formula, space group, case, experimental value, method, remark, result
matlockite-type BaFCl, -, "neutral F monovacancy, relative to the pure elements, supercell of 24 atoms", -, r²SCAN, -, E_f 6.71 eV
monoclinic Al6AsP2Sb3, "Cm, No. 8", -, -, PBE0@PBE, -, calculated E_g^dir 1.759 eV
TaNbW2O8, Cmm2, "(010) surface, 10.5 Å film", -, PBEsol, -, work function φ 4.45 eV
AlGa5As6, P31m, -, -, MS2, -, mixing energy relative to GaAs and AlAs in the P63mc structure 0.771 meV per atom
orthorhombic CuTaS3, "Pnma, No. 62", "(001) surface plane, thickness t = 17.5 Å", bulk CuTaS3 (Pnma): band gap 1.24 eV (photoluminescence), HSE06, -, calculated E_g^dir 1.209 eV
monoclinic Hf2MoWO10, "Cm, No. 8", "neutral O monovacancy (site 7 of 8), 28-atom host supercell", -, PBEsol, -, displacement d_max of the most displaced host atom 0.373 Å
powellite (calcium molybdate), -, "(001) surface plane, thickness t = 5.7 Å", -, PBEsol, -, average nearest-neighbor distance 1.860 Å; film thickness t from the outermost nuclear positions 4.633 Å; smallest interatomic separation 1.748 Å
trigonal Zn3S2Se, "P3m1, No. 156", "neutral Zn monovacancy (next to 4 S), 24-atom host supercell", -, SCAN, "doubtful: the moment doesn't fit the electron count, so bands are partly filled on this k-mesh", net spin magnetization integrated over the cell 0.781 Bohr magnetons; maximum spin magnetic moment on a single atom 0.097 Bohr magnetons
orthorhombic W2MoSi6, "C222, No. 21", -, -, PET-MAD-S 1.6 (machine-learned potential), -, compression modulus 201 GPa
rhombohedral La2AlGaO6, "R-3, No. 148", -, -, SevenNet-l3i5 (machine-learned potential), -, mean atomic volume 11.6 Å³/atom
hexagonal FeTe, P63/mmc, "(11-20) surface, 8.0 Å film", -, PET-OMat-S (machine-learned potential), -, surface formation energy 0.54 J/m^2
In2O3, P3121, "(0001) surface, 4.9 Å film", -, PBE, doubtful: it includes the strain energy of another functional's geometry, surface formation energy 1.11 J/m^2
monoclinic SnSi7C6Ge2, "Pm, No. 6", "neutral C monovacancy (site 5 of 6), relative to the pure elements, supercell of 32 atoms", -, r²SCAN, -, E_f 2.17 eV
orthorhombic Nb2CN, "Imm2, No. 44", "neutral N on the C site, relative to the pure elements, supercell of 32 atoms", -, PBE, -, E_f -1.86 eV
HfSnS2Se2, P3m1, -, -, PBE+D3(BJ), -, cell parameter a 3.702 Å; cell parameter along the c axis 12.00 Å
HfTi7Si8, Pm, "neutral Ti vacancy (site 6 of 7), 32-atom cell, from the pure elements", -, MACE-MPA-0 (machine-learned potential), -, E_f 3.15 eV
monoclinic W3MoS2O6, "Cm, No. 8", -, -, LDA, doubtful: it includes the strain energy of another functional's geometry, mixing energy relative to W3MoS8 and W3MoO8 in the Imm2 structure 39.24 meV per atom
trigonal GaAl2N3, "P3m1, No. 156", -, -, PBE, -, cell parameter a 3.158 Å; cell parameter along the c axis 15.30 Å
monoclinic TiSnS2Se2, "Cm, No. 8", "ultrathin sheet, number of layers: 2", -, r²SCAN+D3(BJ), -, cleavage energy 0.34 J/m^2
C49 zirconium disilicide, -, "(001) surface plane, thickness t = 7.4 Å", ZrSi2 (Cmcm): work function 3.95 eV, r²SCAN, -, work function φ 4.33 eV
rhombohedral CoPd, "R-3m, No. 166", "(11-20) surface plane, thickness t = 8.0 Å", -, PBE, -, density of states within about 0.2 eV of the Fermi energy 1.239 states/eV per atom; spin polarization around the Fermi energy -77.56 %; maximum spin magnetic moment on a single atom 2.033 Bohr magnetons
δ-AuSn, -, "(10-10) surface plane, thickness t = 11.3 Å", -, PBEsol, -, average nearest-neighbor distance 2.787 Å; film thickness t from the outermost nuclear positions 9.606 Å; smallest interatomic separation 2.753 Å
In3PAs2, P3m1, "(11-20) surface, 8.6 Å film", "bulk In3PAs2 (alloy, F-43m): band gap 0.7 eV (0 K, transmission edge and photoluminescence)", HSE06, -, calculated E_gap 1.56 eV
CsGaS2-mC16, C2/c, "neutral Cs vacancy, 32-atom cell", -, PBE, -, mean radial shift ⟨Δr⟩ of the defect's first neighbours (negative if inward) 0.096 Å; displacement d_max of the most displaced host atom 0.383 Å